Calculated properties

Formula & Symmetry & System & Theory & Remark & Result & measured \\
\hline
KNaFeF4 & Fmm2 & - & LDA & - & net magnetization 0.00 μB per atom & - \\
rhombohedral indium aluminum phosphide In4AlP5 & R3m, No. 160 & - & SevenNet-l3i5 (machine-learned potential) & - & ΔHf -0.29 eV/atom & - \\
monoclinic O4SiTi & P2, No. 3 & (100) biaxial strain, ε = -1.5% & PBEsol+U & doubtful & direction-averaged hole mass mh (harmonic mean) 2.323 mₑ & - \\
monoclinic ruthenium palladium nickel silicide Ru4PdNi3Si4 & Pm, No. 6 & - & LAK & doubtful: it includes the strain energy of another functional's geometry & ΔHf -0.39 eV/atom & - \\
WTi2 & I4/mmm & +0.75% biaxial strain in the (001) plane & GGA-PBEsol & - & cell volume per atom 16.1 Å³ per atom & - \\
alpha-CW & - & (0001) biaxial strain, ε = +0.5% & r²SCAN & - & cell volume per atom 10.5 Å³ per atom & unstrained CW (P-6m2): volume 10.32 Å³/atom (diffraction) \\
triclinic copper iron platinum fluoride CuFePt2F12 & P-1, No. 2 & - & GGA-PBEsol & - & net magnetization 0.31 μB per atom & - \\
monoclinic Al2In4N3PSb2 & Pm, No. 6 & - & GGA-PBEsol & - & In-site bond distance averaged over the first neighbor shell 2.550 Å & - \\
cubic AlB3P4 & P-43m, No. 215 & - & GW (G0W0@PBE) & - & theoretical lowest direct band-gap energy E_dir 1.610 eV & - \\
NbVO4 & I41md & -3% uniaxial strain along [001] & GGA-PBEsol & - & net magnetization 0.32 μB per atom & - \\
2H-Si & - & -0.5% uniaxial strain parallel to [1-100] & LDA & - & E(ε) − E(0) 0.270 meV atom⁻¹; axial stress under uniaxial loading (tensile positive) -0.884 GPa & - \\
trigonal Fe-Pd-Pt-Ni compound Fe3PdPtNi & P3m1, No. 156 & - & LDA & - & cell volume per atom 12.2 Å³ per atom & - \\
trigonal P2PbSi & P3m1, No. 156 & - & GGA-PBEsol & - & ΔHf 0.06 eV/atom & - \\
PbSiGe2 & P-4m2 & - & GGA-PBEsol & - & cell volume per atom 25.8 Å³ per atom & - \\
orthorhombic scandium aluminum indium nitride Sc2AlInN4 & Imma, No. 74 & - & GGA-PBEsol & - & cell volume per atom 10.9 Å³ per atom & - \\
orthorhombic Lu-Ga-Sn compound LuGaSn & Imma, No. 74 & - & revPBE+D3(BJ) & - & electronic density of states near the Fermi level (within about 0.2 eV) 0.514 states/eV per atom & - \\
trigonal S8Se2Sn4Zr & P3m1, No. 156 & (0001) biaxial strain, ε = +1% & PET-OMat-S+D3(BJ) (machine-learned potential) & - & cell volume per atom 23.3 Å³ per atom & - \\
hexagonal MoSSe & P-6m2, No. 187 & (0001) biaxial strain, ε = -2.25% & GFN1-xTB (tight binding) & doubtful: it relaxed to a cell whose proportions differ from the given one's by over 8% & cell volume per atom 18.2 Å³ per atom & - \\
rhombohedral mercury zinc telluride HgZnTe2 & R3m, No. 160 & (0001) biaxial strain, ε = +1% & GGA-PBEsol & without LO-TO splitting & ω_max(Γ) 172 1/cm & - \\
monoclinic GeSi10Sn5 & P2, No. 3 & (100) biaxial strain, ε = -1% & mBJ & - & theoretical bandgap energy 0.52 eV & - \\
trigonal NbSSe7W3 & P3m1, No. 156 & - & GFN1-xTB (tight binding) & - & cell volume per atom 18.3 Å³ per atom & - \\
tetragonal Co-Fe compound CoFe3 & P4/mmm, No. 123 & - & r²SCAN & - & net magnetization 2.45 μB per atom & CoFe3 (phase not stated): saturation moment per atom 2.5 μB (approximate peak value of Fe-Co alloys near this composition) \\
monoclinic Be2STe3Zn2 & Cm, No. 8 & - & GGA-PBEsol & - & cell volume per atom 22.6 Å³ per atom & - \\
thortveitite-type O7Si2Y2 & - & (100) biaxial strain, ε = -2% & GGA-PBEsol & - & theoretical bandgap energy 4.78 eV & - \\
trigonal Te & P3_221, No. 154 & +2.4% uniaxial strain parallel to [0001] & r²SCAN+rVV10 & without LO-TO splitting & ω_max(Γ) 133 1/cm & unstrained Te (P3221): highest zone-centre phonon 141 cm⁻¹ (Raman at room temperature) \\
tetragonal BaO3Ti & - & - & HSE & - & theoretical bandgap energy 3.21 eV & band gap 3.4 eV \\
cubic nickel silicide NiSi2 & Fm-3m, No. 225 & -1% uniaxial strain parallel to [110] & GGA-PBEsol & - & cell volume per atom 13.0 Å³ per atom & unstrained NiSi2 (Fm-3m): volume 13.17 Å³/atom (diffraction) \\
trigonal As3SSe2 & P-3m1, No. 164 & at 10 GPa & GGA-PBEsol & - & cell volume per atom 17.8 Å³ per atom & - \\
tetragonal Ta-Rh-Ru compound TaRhRu2 & P4/mmm, No. 123 & - & SevenNet-0 (machine-learned potential) & - & Hill-averaged shear modulus GH 40.19 GPa; Young's modulus (Voigt–Reuss–Hill average) 114.9 GPa; c11 327.6 GPa; c12 233.9 GPa; c13 249.9 GPa; c33 324.8 GPa & - \\
HfNbN2 & P-6m2 & - & PET-OMat-S (machine-learned potential) & - & B0 277 GPa & - \\
cubic BiLi3 & - & - & GGA-PBEsol & - & cell volume per atom 18.3 Å³ per atom & - \\
cubic C3Si5 & P-43m, No. 215 & (001) biaxial strain, ε = +3% & GGA-PBE & without LO-TO splitting & ω_max(Γ) 641 1/cm & - \\